Simulation summary

crystal & space group & case & method & remark & result & experiment \\
\hline
KMgCuS2 & P2/c & at 1.5 GPa & PET-OMat-S+D3(BJ) (machine-learned potential) & doubtful & minimum optical phonon frequency ω$_{min}$ at the Γ point (imaginary modes negative) 37.18 cm⁻¹ & - \\
monoclinic silver carbonate & - & pressurized to 7.5 GPa & DFT (r2SCAN) & - & minimum optical phonon frequency ω$_{min}$ at the Γ point (imaginary modes negative) 24.59 cm⁻¹ & - \\
MgAgGaSe3 & Cm & - & TM & doubtful: it includes the strain energy of another functional's geometry & ΔH$_f$ -0.63 eV per atom & - \\
NaAg$_3$Sr$_2$S$_4$ & Cm, no. 8 & - & DFT-PBEsol & - & cell volume per atom 21.8 Å³ per atom & - \\
CaRuO4 & I41/a & -0.5% biaxial strain in the (001) plane & r²SCAN+rVV10 & - & highest spin moment of any atom 0.905 μ_B; total energy per atom referenced to zero strain 0.386 meV atom⁻¹; average of the two in-plane principal stresses (tension taken as positive) -0.990 GPa & - \\
yttrium nickel borocarbide & I4/mmm, no. 139 & -1.2% (100) biaxial strain & DFT (r2SCAN) & - & ρ(300 K) 30.9 micro-ohm cm & unstrained YNi2B2C (I4/mmm): resistivity = 50 μΩ cm (polycrystal, 300 K, four-probe) \\
In$_2$Ga$_3$P$_4$As & Imm2, no. 44 & - & MVS & doubtful & electron effective mass m* 0.39 m₀ & - \\
MgPb2Sn3Te6 & C2/m & - & HSE12s+SOC & - & theoretical energy gap 0.41 eV & - \\
NaAg2BiBrCl5 & P1 & - & DD-r²SCANH & - & theoretical energy gap 5.06 eV & - \\
GaSc$_2$In$_2$N$_5$ & C2/m, no. 12 & - & DFT (r2SCAN) & - & electron effective mass m* 0.20 m₀ & - \\
Rb$_2$PtH$_4$ & I4/mmm, no. 139 & - & hybrid DFT (HSE06) & - & ΔH$_f$ -0.47 eV per atom & - \\
Ag2RhCu & P4mm & on the lattice of Ir2RhCu & optB88-vdW & - & theoretical energy gap 0.00 eV & - \\
Sr$_2$Ag$_2$AsPO$_8$ & Amm2, no. 38 & under uniaxial strain of -1% in the [010] direction & DD-RSH-CAM & doubtful: the differences between the cells may be largely numerical noise or rounding & theoretical energy gap 5.47 eV & - \\
gallium nitride & - & under uniaxial strain of +1.2% in the [1$\bar{1}$00] direction & hybrid DFT (HSE06) & - & theoretical E$_g$^dir 3.118 eV & unstrained GaN (2H, P63mc): band gap = 3.4 eV \\
CdGeP2 & P-4m2 & - & hybrid DFT (HSE06) & - & theoretical E$_g$^dir 0.480 eV & CdGeP2 (chalcopyrite, I-42d): band gap = 1.72 eV (300 K, direct, undoped) \\
MnTlAl2 & I4/mmm & - & HISS & not the ground state & theoretical energy gap 0.00 eV & - \\
BaAuGa$_2$Si & I4mm, no. 107 & - & WC & - & cell volume per atom 21.5 Å³ per atom & - \\
TaNbCo$_2$Si$_2$ & P$\bar{4}$m2, no. 115 & +1.5% (001) biaxial strain & DD-r²SCANH+SOC & doubtful: the step to a band edge, which was taken from another method's bands, may not hold here & theoretical E$_g$^dir 1.701 eV & - \\
SnGe$_7$ & P$\bar{4}$m2, no. 115 & - & MACE-MPA-0 (machine-learned potential) & - & minimum optical phonon frequency ω$_{min}$ at the Γ point (imaginary modes negative) 56.08 cm⁻¹ & - \\
Fe$_6$Ga$_2$C & P4/mmm, no. 123 & - & HSE12s & doubtful & cell volume per atom 13.1 Å³ per atom & - \\
Sn$_3$Ge$_8$Pb & P3m1, no. 156 & -1.5% (11$\bar{2}$0) biaxial strain & MACE-MPA-0 (machine-learned potential) & without LO-TO splitting & top zone-centre optical mode 236 cm⁻¹ & - \\
CsRbK2I4 & P2/m & at 4 GPa & r²SCAN+D3(BJ)-ATM & - & ⟨ε$_∞$⟩ 3.078; zero-frequency electronic refractive index (directional average) 1.754 & - \\
ZrAs$_2$O$_6$F$_2$ & P$\bar{3}$m1, no. 164 & pressurized to 4 GPa & GW (G0W0@HSE06) & - & theoretical E$_g$^dir 7.055 eV & - \\
K2Ca2BiAs & P4mm & - & MACE-MPA-0+D3(BJ) (machine-learned potential) & - & second-order elastic constant C$_{44}$ 9.30 GPa; Poisson's ratio (Voigt–Reuss–Hill average) 0.289; polycrystalline longitudinal sound velocity 3.549 km/s; transverse elastic wave velocity in the polycrystal 1.932 km/s; θ$_D$ from elastic constants 196.7 K & - \\
CdHgZn2S4 & R3m & -1.5% uniaxial strain along [11-20] & hybrid DFT (HSE06) & - & cell volume per atom 22.6 Å³ per atom & - \\
Mg$_3$ZnZr$_4$Bi$_4$ & I4mm, no. 107 & - & DFT-PBEsol & - & N(E) within ~0.4 eV of E$_F$ 0.431 states/eV per atom & - \\
ZrTi3Ag2Cu2 & I4mm & - & BEEF-vdW & - & cell volume per atom 16.9 Å³ per atom & - \\
Ba2Ga3Al & Cm & - & hybrid DFT (HSE06) & - & theoretical energy gap 0.00 eV & - \\
CdZn$_4$Se$_5$ & R3m, no. 160 & - & DFT (r2SCAN) & - & theoretical E$_g$^dir 1.415 eV & Cd0.2Zn0.8Se (alloy, zincblende, F-43m): band gap = 2.37 eV (film, 300 K, spectroscopic ellipsometry) \\
zinc silicon nitride & I$\bar{4}$2d, no. 122 & - & SOGGA & - & ΔH$_f$ -0.92 eV per atom & - \\
rubidium tribromide & P$\bar{1}$, no. 2 & - & DFT-PBEsol & - & ΔH$_f$ -1.09 eV per atom & RbBr3 (Pnma): formation enthalpy = -100 kcal/mol (298 K) \\
Nb4GaSiN2 & P-6m2 & - & DFT (r2SCAN) & - & N(E) within ~0.2 eV of E$_F$ 0.415 states/eV per atom & - \\